Simulation summary

HISS+SOC gives tetragonal CuAgZnSiSe4 (I-4) (remark: without LO-TO splitting) a top optical phonon of 432 cm⁻¹.
DFT-PBEsol gives CoNi3 (R-3m) (+2.4% biaxial strain in the (0001) plane) (remark: without LO-TO splitting) a top optical phonon of 306 cm⁻¹.
DFT-HSE06 gives rhombohedral La2AsTe (R-3m) (-1% biaxial strain in the (11-20) plane) (remark: without LO-TO splitting) a top optical phonon of 182 cm⁻¹.
GAM gives cubic Pd2AgSb (Fm-3m) (remark: without LO-TO splitting) a top optical phonon of 171 cm⁻¹.
DFT-PBEsol predicts that rhombohedral Rb3TeO3F3 (R3) (on the lattice of Cs3TeO3F3) (remark: without LO-TO splitting) has a top optical phonon of 722 cm⁻¹.
PET-OMAD-S (machine-learned potential) predicts that trigonal TiV2CN2 (P-3m1) (remark: without LO-TO splitting) has a top optical phonon of 686 cm⁻¹.
rVV10 predicts that BeS (P-3m1) (remark: without LO-TO splitting) has a top optical phonon of 574 cm⁻¹.
DFT-PBEsol gives orthorhombic W2Re (Cmmm) (remark: without LO-TO splitting) a top optical phonon of 209 cm⁻¹.
r2SCAN+D3(BJ) gives Bi2S2Te (C2/m) (+1.5% uniaxial strain along [100]) (remark: without LO-TO splitting) a top optical phonon of 241 cm⁻¹.
PET-OMAD-S (machine-learned potential) gives α-PbO2-type germanium oxide (Pbcn) (+3.6% shear strain between [001] and [010]) (remark: without LO-TO splitting) a top optical phonon of 782 cm⁻¹. When unstrained GeO2 (rutile, P42/mnm) is measured, the highest zone-centre phonon is 870 cm⁻¹ (single crystal, B2g, Raman).
DFT-PBEsol gives orthorhombic Mn2SnSe4 (Cmmm) (on the lattice of Mn2SnS4) (remark: without LO-TO splitting) a top optical phonon of 238 cm⁻¹.
DFT-r2SCAN gives tetragonal BaSrCuO2Se (I4/mmm) (remark: without LO-TO splitting) a top optical phonon of 475 cm⁻¹.
DFT-HSE06 gives Ba4AuGa (P4/mmm) (remark: without LO-TO splitting) a top optical phonon of 105 cm⁻¹.
DFT-r2SCAN predicts that orthorhombic BiNbO4 (bismuth orthoniobate) (Cmc21) (+1% biaxial strain in the (001) plane) (remark: without LO-TO splitting) has a top optical phonon of 875 cm⁻¹. Experimentally, unstrained BiNbO4 (Pnna) has a highest zone-centre phonon of 894 cm⁻¹ (powder, Raman scattering at room temperature).
DFT-PBEsol gives IrRhIn2 (Pmmm) (remark: without LO-TO splitting) a top optical phonon of 201 cm⁻¹.
DFT-r2SCAN gives Sc2S3 (C2/m) (remark: without LO-TO splitting) a top optical phonon of 357 cm⁻¹.
DFT-r2SCAN predicts that β-trisilicon tetranitride (P63/m) (+3.38% shear strain between [0001] and [11-20]) (remark: without LO-TO splitting) has a top optical phonon of 1069 cm⁻¹. As measured, unstrained Si3N4 (beta, P63/m) has a highest zone-centre phonon of 1045 cm⁻¹ (ceramic, 300 K, micro-Raman).
MACE-MPA-0 (machine-learned potential) predicts that tetragonal BaMgTl3 (I-4m2) (remark: without LO-TO splitting) has a top optical phonon of 143 cm⁻¹.
SevenNet-l3i5 (machine-learned potential) gives trigonal Ti2TaNbN4 (P3m1) (remark: without LO-TO splitting) a top optical phonon of 661 cm⁻¹.
DFT-PBEsol predicts that tetragonal ordered AlP0.4Sb0.6 (I-4m2) (remark: without LO-TO splitting) has a top optical phonon of 400 cm⁻¹.
PET-OMat-S (machine-learned potential) gives tetragonal HfTiCu (I4mm) (+3% uniaxial strain along [100], other dimensions held) (remark: without LO-TO splitting) a top optical phonon of 232 cm⁻¹.
DFT-PBEsol gives Sr2CuAl (R3m) (on the lattice of Sr2PtAl) (remark: without LO-TO splitting) a top optical phonon of 266 cm⁻¹.
rVV10 predicts that trigonal TiMoSSe3 (P3m1) (-0.8% biaxial strain in the (0001) plane) (remark: without LO-TO splitting) has a top optical phonon of 366 cm⁻¹.
PET-OMat-S (machine-learned potential) gives monoclinic Ta2Se3 (P21/m) (-3% biaxial strain in the (010) plane) (remark: without LO-TO splitting) a top optical phonon of 279 cm⁻¹.
DFT-PBEsol predicts that LaZn3Si (I4mm) (remark: without LO-TO splitting) has a top optical phonon of 313 cm⁻¹.
r2SCAN+D3(BJ) predicts that monoclinic BiIn3Se6 (Pm) (remark: without LO-TO splitting) has a top optical phonon of 216 cm⁻¹.
PET-MAD-S 1.6+D3(BJ) (machine-learned potential) gives tetragonal K2InH5 (P4/mmm) (remark: without LO-TO splitting) a top optical phonon of 1337 cm⁻¹.
SevenNet-0 (machine-learned potential) predicts that tetragonal AsNbO4 (I41/a) (remark: without LO-TO splitting) has a top optical phonon of 722 cm⁻¹.
DFT-PBEsol gives tetragonal Rh3Zn2In (P4/mmm) (remark: without LO-TO splitting) a top optical phonon of 223 cm⁻¹.
PET-OMat-S (machine-learned potential) predicts that Ba4SSe3 (P4/mmm) (remark: without LO-TO splitting) has a top optical phonon of 188 cm⁻¹.
DFT-PBEsol gives trigonal Ce2O2Se (cerium oxyselenide) (P-3m1) (remark: without LO-TO splitting) a top optical phonon of 358 cm⁻¹.
DFT-r2SCAN gives tetragonal ordered Sn0.125Ge0.75Si0.125 (I-4) (+2% biaxial strain in the (001) plane) (remark: without LO-TO splitting) a top optical phonon of 359 cm⁻¹.